Simulation summary

Hf2Cr3Mn [R-3m], +1.2% uniaxial strain along [11-20] / AM05 / average volume per atom 14.1 Å³/atom
F₅KNaORbTi [Imm2] / DFT-r2SCAN / average volume per atom 14.8 Å³/atom
Br₅ILi₂Te [Cm], uniaxial strain ∥ [100]: +1% / PET-OMat-S+D3(BJ) (machine-learned potential) / average volume per atom 28.6 Å³/atom
GdIrSi₃ [I4mm] / PET-OMat-S (machine-learned potential) / average volume per atom 17.4 Å³/atom
AlCaGaTe₄ [Ama2] / DFT-PBEsol / average volume per atom 30.3 Å³/atom
S₄V₅ [I4/m] / r2SCAN+rVV10 / average volume per atom 13.9 Å³/atom [experimental value: volume = 14.47 Å³/atom (diffraction)]
C₂Ge₂Mn₃V [P3m1] / BEEF-vdW / average volume per atom 11.4 Å³/atom
O₁₂Pb₅Sn₃ [P1], (001) in-plane biaxial strain of +0.5% / DFT-r2SCAN / average volume per atom 15.0 Å³/atom
CuS₄V₂ [Imm2] / WC / average volume per atom 17.8 Å³/atom
AgO₂ [Immm] / optB88-vdW / average volume per atom 13.3 Å³/atom
full-Heusler AlFe₂Ta / MS2 / average volume per atom 12.6 Å³/atom
CuAl2-type NiZr₂ / DFT-HSE06 / average volume per atom 18.3 Å³/atom [experimental value: volume = 18.32 Å³/atom (diffraction)]